First-principles data

tetragonal Zn4SnSiO8 (I-4), neutral interstitial Cu, supercell size: 28 atoms, reference: pure elements / DFT (PBE) (remark: doubtful: it includes the strain energy of another functional's geometry) / ΔE_f: 2.88 eV
trigonal CdHgTe2 (P3m1) / Stillinger-Weber (force field) / V/N: 33.8 Å^3/atom
monoclinic TiNbAl6 (C2/m), neutral Ti on the Al site (next to 8 Al, 3 Nb and 1 Ti), supercell size: 24 atoms, reference: pure elements / DFT-LDA / ΔE_f: 0.94 eV
marcasite-type ruthenium diantimonide, neutral Ru on the Sb site, 24 atoms per supercell / DFT (PBEsol) (remark: doubtful: the moment doesn't fit the electron count, so bands are partly filled on this k-mesh) / net spin magnetization integrated over the cell: 0.576 Bohr magnetons / largest single-site spin moment (m_max): 0.318 Bohr magnetons
hexagonal WSTe (P-6m2), neutral W-site vacancy (next to 6 Te), (0001)-oriented, in-plane biaxial strain of -1.2%, supercell size 24 atoms / DFT-LDA / theoretical energy gap between occupied and unoccupied states: 0.000 eV
1T-platinum(IV) selenide, neutral Se on the Pt site, in-plane strain: +1.5% biaxial, plane: (0001), cell size: 27 atoms, μ_Pt at the Pt-rich limit / PBE+D3(BJ) / ΔE_f: 2.14 eV
rhombohedral Li16Nb2N8O (R-3) / DFT (PBE) / lattice parameter a: 5.974 Å / c lattice constant: 25.44 Å; vs lab value: a = 5.984 Å (single crystal, single-crystal diffraction)
AsP (C2), sheet, 1 layer / PBE+D3(BJ) / conduction band minimum below the vacuum level: 3.92 eV